Computed values

| compound | space group | case | functional | remark | result | experiment |
|---|---|---|---|---|---|---|
| MoSSe | P6₃mc, No. 186 | (0001)-plane biaxial strain: +2.4% | rev-vdW-DF2 | - | mean atomic volume 20.2 A^3/atom | - |
| LiAgClBr | P4/mmm, No. 123 | (100)-plane biaxial strain: -1.2% | PBE | doubtful | frequency of the lowest Γ-point optical mode (negative values denote imaginary frequencies) -131.5 cm⁻¹ | - |
| HZO (HfZrO₄) | Cmmm, No. 65 | strained +2.25% in shear between [100] and [010] | HSE06@PBE | - | computed direct gap Eg,dir 5.549 eV | - |
| SrPbHf₂O₆ | P4/mmm, No. 123 | - | PBEsol | - | stiffness matrix element C33 355.2 GPa; stiffness matrix element C44 74.70 GPa; polycrystalline Poisson's ratio ν (Hill average) 0.268; polycrystalline longitudinal sound velocity 5.801 km s⁻¹; transverse elastic wave velocity in the polycrystal 3.268 km s⁻¹; Debye characteristic temperature from elastic data 450.1 K | - |
| TaWMo₂Se₈ | Pmm2, No. 25 | (010)-plane biaxial strain: -1.2% | optB88-vdW | doubtful | DOS within ~0.4 eV of EF 0.282 states/eV per atom | - |
| HfTiGe₂ | Pmmn, No. 59 | - | r²SCAN | - | DOS within ~0.4 eV of EF 0.434 states/eV per atom | - |
| PbGeBiAs | R3m | - | rev-vdW-DF2 | - | mean atomic volume 29.0 A^3/atom | - |
| HfTeF₂ | P4/mmm, No. 123 | - | MS2 | doubtful: the gap is so narrow that the bands may be inverted | orientationally averaged effective hole mass (harmonic average) 0.139 m_e | - |
| α-gallium oxide | - | - | LDA | - | calculated density 6.574 g cm⁻³; average distance from each atom to its closest neighbor 1.916 Å; lattice parameter along the a axis 4.961 Å; lattice constant c 13.33 Å; average distance from the Ga site to its 6 nearest neighbors 1.987 Å | density 6.44 g/cm³ (alpha), a = 4.982, c = 13.433 Å (powder) |
| CuBS2 | I-42d | - | PBEsol | - | orientationally averaged effective hole mass (harmonic average) 0.584 m_e | - |
| Sr₂Mn₃CuO₆ | Fmmm, No. 69 | - | PBE+U | - | magnetization M 0.83 μB/atom | - |
| ZrGeO4 | P-4m2 | - | revPBE | doubtful | orientationally averaged effective hole mass (harmonic average) 1.648 m_e | - |
| CsCl-type GdAg | Pm3̄m, No. 221 | - | r²SCAN | - | computed energy band gap 0.00 eV | - |
| TaNi2 | I4/mmm | at 5 GPa | WC | - | computed energy band gap 0.00 eV | - |
| wurtzite beryllium oxide | P6₃mc, No. 186 | (0001)-plane biaxial strain: +1% | r²SCAN | - | strain energy 2.278 meV/atom; average of the two in-plane principal stresses (tension taken as positive) 5.225 GPa | - |
| cadmium metastannate (CdSnO₃) | C2/m, No. 12 | - | PBE | - | computed energy band gap 0.41 eV | CdSnO3 (Pnma): band gap 3.0 eV (powder) |
| D023 hafnium trialuminide | - | - | PET-MAD-S 1.6 (machine-learned potential) | - | mean atomic volume 16.8 A^3/atom | - |
| Ta₃Mo₃ZnGe | R3, No. 146 | uniaxial strain ε = +2.4% along [0001] | PET-OMAD-S (machine-learned potential) | - | mean atomic volume 15.8 A^3/atom | - |
| Pt₅Ni₃Ge₂Si₆ | Pm, No. 6 | - | PET-OMat-S (machine-learned potential) | - | incompressibility 158 GPa | - |
| SnGeSi₄N₈ | Pm, No. 6 | (001)-plane biaxial strain: +3% | GFN1-xTB (tight binding) | - | strain energy 16.81 meV/atom; average of the two in-plane principal stresses (tension taken as positive) 7.489 GPa | - |
| Ir₁₁Ni | P6̄m2, No. 187 | - | PBE | - | mean atomic volume 14.3 A^3/atom | - |
| LaBiFe₂O₆ | R32, No. 155 | under 2.5 GPa pressure | PBEsol | - | DOS within ~0.2 eV of EF 0.567 states/eV per atom; spin polarization near the Fermi level -62.48 %; max. atomic spin moment ms 2.578 Bohr magnetons | - |
| silver iodide (AgI) | Fm3̄m, No. 225 | - | GFN1-xTB (tight binding) | - | electron effective mass 0.32 m_e | AgI (phase not stated): electron mass 0.53 m_e (weighted average over directions) |
| RuRhCo₂ | P3m1, No. 156 | - | LDA | - | magnetization M 0.67 μB/atom | - |